Simulation summary

We ran HISS on the neutral nickel vacancy (V_Ni) in NiTi2 (I4/mcm) (simulation box of 24 atoms) and found that its average DOS within approximately ±0.4 eV of the Fermi level is 0.848 states/eV per atom.

When the neutral cadmium vacancy (V_Cd) (site 2 of 2) in HgCd2S3 (P6_3mc) (simulation box of 36 atoms) is calculated with r2SCAN+D3(BJ) (remark: doubtful: the moment doesn't fit the electron count, so bands are partly filled on this k-mesh), the total magnetic moment per cell is 1.043 μB and the largest atomic spin magnetic moment is 0.178 μB.

When a lanthanum-for-yttrium substitution (La_Y) (next to 6 Se) in Y4Se3S (Pm-3m) (1 of 16 replaced) is calculated with optB88-vdW (remark: doubtful: the average over energy may be far from the value at the Fermi level itself, and can even change the other way), the average DOS within approximately ±0.4 eV of the Fermi level is 0.510 states/eV per atom.

We ran BLYP on Pd3Sc2Mg (P4/mmm) (remark: doubtful: it includes the strain energy of another functional's geometry) and found that its formation energy from the elements is -0.90 eV per atom.

We ran r2SCAN+D3(BJ)-ATM on the (010) surface of Sr2SiO4 (Fddd) (7.6 Å film) and found that its conduction band minimum below the vacuum level is 2.40 eV.

We ran r2SCAN+SOC on Ag substituting for Pd (site 1 of 4) in PtPd9Zn2 (P4/mmm) (1 in 36) (remark: doubtful: it includes the strain energy of another functional's geometry) and found that its substitution energy E_sub is 0.10 eV.

When the (10-10) face of D019 InTi3 (P6_3/mmc) (5.1 Å thick) is calculated with r2SCAN, the avg. NN distance rNN is 2.714 Å, the film thickness t from the outermost nuclear positions is 3.635 Å and the closest atom–atom distance is 2.637 Å.

When LuCl2Br (C2/m) is calculated with PET-MAD-S 1.6+D3(BJ) (machine-learned potential), the VRH shear modulus G is 5.96 GPa, the Hill-averaged Young's modulus is 15.62 GPa, the frequency of the highest optical mode at Γ in the computed cell is 260.1 cm^-1 and the ν_VRH is 0.310.

When the (110) face of Ru3B (Cmcm) (5.3 Å thick) is calculated with optB88-vdW, the workfunction is 4.70 eV.

When an arsenic-for-oxygen substitution (As_O) in AgNCO (P2_1/m) (1 of 8 replaced) is calculated with HSE06+D3(BJ), the theoretical largest gap near EF is 1.950 eV, the theoretical energy gap between occupied and unoccupied states is 0.950 eV, the total magnetic moment per cell is 1 μB and the largest atomic spin magnetic moment is 0.286 μB.

When AgZn2MgCu14Ca6 (R3m) is calculated with PET-OMAD-S (machine-learned potential), the aggregate shear-wave velocity VS is 2.210 km/s and the Debye temperature ΘD from the average sound velocity is 290.6 K.

We ran r2SCAN on the neutral iodine vacancy (V_I) in lithium iodate (P3) (simulation box of 30 atoms) and found that its average outward relaxation of the first-neighbor shell around the defect is 0.278 Å and its largest displacement magnitude among host-lattice atoms is 1.265 Å.

When scandium on a lattice site (Sc_Ta) in body-centered cubic elemental tantalum (1 of 32 replaced) is calculated with HSE06, the average DOS within approximately ±0.4 eV of the Fermi level is 1.090 states/eV per atom.

When a ruthenium-for-iridium substitution (Ru_Ir) in IrZrHf2N (Cmcm) (1 of 6 replaced) is calculated with PBEsol, the average DOS within approximately ±0.4 eV of the Fermi level is 0.556 states/eV per atom.

When the (11-20) surface of FePt2Ni2 (R3m) (5.3 Å film) is calculated with r2SCAN, the total magnetic moment per atom is 1.11 μB per atom.

When Ti3S4Te2 (C2/m) is calculated with M06-SX, the theoretical energy gap is 0.00 eV.

We ran r2SCAN on K3H2F (P-3m1) and found that its c44 is 15.21 GPa, its ν_VRH is 0.227, its longitudinal sound velocity vl (polycrystalline) is 4.540 km/s, its aggregate shear-wave velocity VS is 2.699 km/s and its Debye temperature ΘD from the average sound velocity is 322.2 K.

We ran PBEsol on a (11-20)-oriented film of Zn2HgS3 (≈8-Å-thick layer with the outermost S substituted by Se, indices in the ordered crystal's lattice basis) and found that its conduction band minimum below the vacuum level is 4.18 eV.

We ran WC on Ni3CoTaZr (R3m) (remark: doubtful: it includes the strain energy of another functional's geometry) and found that its formation energy from the elements is -0.31 eV per atom.

When the neutral holmium vacancy (Vac_Ho) in holmium vanadate (I4_1/amd) (simulation box of 36 atoms) is calculated with PBEsol, the average outward relaxation of the first-neighbor shell around the defect is 0.121 Å and the largest displacement magnitude among host-lattice atoms is 0.190 Å.

When CuAg3 (P-6m2) is calculated with MS-B86bl, the theoretical energy gap is 0.00 eV.

When the (100) face of AgAu3 (I4/mmm) (8.1 Å thick) is calculated with HSE06, the workfunction is 4.67 eV.

We ran LDA on Sc3GeTe2 (Fddd) and found that its average DOS within approximately ±0.4 eV of the Fermi level is 0.441 states/eV per atom.

We ran r2SCAN on Mn substituting for Zn (6-fold site) in Zn2Mo3O8 (P63mc) (1 in 4) and found that its total magnetic moment per cell is 5 μB and its largest atomic spin magnetic moment is 4.262 μB.

We ran M08-HX on Ag5NaAs2S8 (Pm) and found that its optical absorption threshold at 10 per micron is 4.822 eV, its R at 589 nm is 13.86 %, its refractive index at a wavelength of 589 nm is 2.186, its refractive index at a wavelength of 193 nm is 2.623 and its extinction coefficient κ (λ = 193 nm) is 0.518.

When the (010) surface of Cr2B (Fddd) (3.6 Å film) is calculated with TASK, the theoretical energy gap is 0.00 eV. Experimentally, bulk Cr2B (Fddd) has a band gap of 0 eV (a metal, no gap).

We ran HSE06 on YNiZn4 (P-6m2) and found that its formation energy from the elements is -0.36 eV per atom.

We ran r2SCAN on the (10-10) face of GaIn2N3 (P-3m1) (11.1 Å thick) and found that its avg. NN distance rNN is 2.145 Å, its film thickness t from the outermost nuclear positions is 10.24 Å and its closest atom–atom distance is 1.940 Å.

We ran LDA on the (100) face of SnNi2Pu2 (P4/mbm) (7.0 Å thick) (remark: not the ground state) and found that its total magnetic moment per atom is 2.11 μB per atom.

We ran r2SCAN on the neutral indium vacancy (V_In) (6-fold site) in In2Au3Pt (C2/m) (simulation box of 36 atoms) and found that its average DOS within approximately ±0.4 eV of the Fermi level is 0.330 states/eV per atom.

When the (010) face of double perovskite PtNiLa2O6 (11.3 Å thick) is calculated with MACE-MPA-0 (machine-learned potential), the specific surface energy is 1.16 J/m2.

When a (110)-oriented film of Mo4W3Nb4 (roughly 9 angstroms thick, using the ordered phase's crystallographic axes) is calculated with LDA, the workfunction is 4.08 eV.